orthorhombic intermetallic Hf3Ti5Zn2 in Amm2 | rMS-RPBEl (remark: doubtful: it includes the strain energy of another functional's geometry) | ΔE_f: -0.05 eV per atom
tetragonal PbSnZnSe3 (lead tin zinc selenide) in I4mm, at 2 GPa | PET-MAD-S 1.6 (machine-learned potential) | mean atomic volume: 25.0 Å^3/atom
Hf2VS6 in R-3, +3% biaxial strain in the (0001) plane | HSE06+D3(BJ) (remark: doubtful: the run may have ended in a false, metastable or unconverged electronic or spin state) | maximum site-projected spin moment: 1.587 μ_B
triclinic Na2Ba2UO2S4 in P-1, +3% biaxial strain in the (001) plane | r2SCAN meta-GGA | mean atomic volume: 24.2 Å^3/atom; vs experimental value: unstrained Na2Ba2UO2S4 (P-1): volume 22.92 Å³/atom (100 K, diffraction)
alpha-nitrogen in Pa-3, -1.2% uniaxial strain along [110] | DD-RSH-CAM | calculated band gap: 14.95 eV; vs experimental value: N2 (Pa-3): optical gap 8.5 eV (film, 6 K, VUV absorption)
trigonal LaErLi2Si2 (lanthanum erbium lithium silicide) in P-3m1 | HISS | D(E) averaged from about 0.2 eV below to about 0.2 eV above E_F: 0.126 states/eV per atom | spin polarization P close to the Fermi level: 13.83 % | maximum site-projected spin moment: 3.033 μ_B
In5GaN2As4 in Cm, -3% biaxial strain in the (010) plane | GGA-PBEsol | mean atomic volume: 21.9 Å^3/atom
monoclinic ruthenium dioxide in C2/m, -0.5% biaxial strain in the (001) plane | PBEsol+DMFT | calculated band gap: 0.00 eV; vs experimental value: unstrained RuO2 (phase not stated): band gap 0 eV (metallic, no gap)
CsRbWO4 in I-4 | r2SCAN meta-GGA | mean atomic volume: 31.0 Å^3/atom
trigonal Ge4SiC in P3m1, at 5 GPa | WC | D(E) averaged from about 0.2 eV below to about 0.2 eV above E_F: 0.146 states/eV per atom
trigonal Ta3TiC2Ge2 in P3m1 | r2SCAN meta-GGA | mean atomic volume: 13.9 Å^3/atom
orthorhombic intermetallic Sc2Ir2Zn in Immm | PET-OMat-S (machine-learned potential) (remark: without LO-TO splitting) | top zone-centre optical mode: 262 cm-1
In4GaN5 in R-3m | GGA-PBEsol (remark: doubtful: the gap is so narrow that the bands may be inverted) | m_h* (harmonic average over directions): 0.603 m0
monoclinic Si2GeSn in P2/m, +0.5% biaxial strain in the (010) plane | GFN1-xTB (tight binding) | strain-induced change in total energy: 0.497 meV atom⁻¹ | average in-plane stress (tensile positive): 0.645 GPa
orthorhombic Y2S2Se in Immm | DFT-LDA | calculated band gap: 1.58 eV
cubic intermetallic Nb6FeRh in Pm-3 | GGA-PBEsol (remark: without LO-TO splitting) | top zone-centre optical mode: 313 cm-1